DFT results

Task: estimate the optB86b-vdW result for CaO11Ta4 [P6322, hexagonal].
Answer: formation energy -3.12 eV/atom

Q: What does BEEF-vdW, with its ensemble's spread give for rock-salt MgS?
A: The formation energy is -1.48 eV/atom.
Experiment gives MgS (Fm-3m) a formation enthalpy of -346 kJ/mol (298.15 K).

Q: What does LDA give for AlI3 [P21/c, monoclinic]?
A: The formation energy is -0.59 eV/atom.
Experiment gives it a formation enthalpy of -309.2 kJ/mol (single crystal).

Q: What does PBEsol give for ISSc [Pmmn, orthorhombic]?
A: The formation energy is -1.68 eV/atom.

Task: estimate the revPBE result for B2CaO8Si2 [Pnma, orthorhombic].
Answer: formation energy -2.60 eV/atom

Q: What does rVV10 give for Heusler Ru2SiTi?
A: The formation energy is -0.81 eV/atom.

Q: What does r²SCAN give for Heusler Co2FeGe [Fm-3m]?
A: The formation energy is -0.20 eV/atom.
As measured, Co2FeGe (Fm-3m) has a formation enthalpy of -46.39 kJ/mol (powder, 298 K, high-temperature direct synthesis calorimetry).

Task: estimate the optB88-vdW result for Ba2BiInS5 [Cmc21].
Answer: formation energy -1.41 eV/atom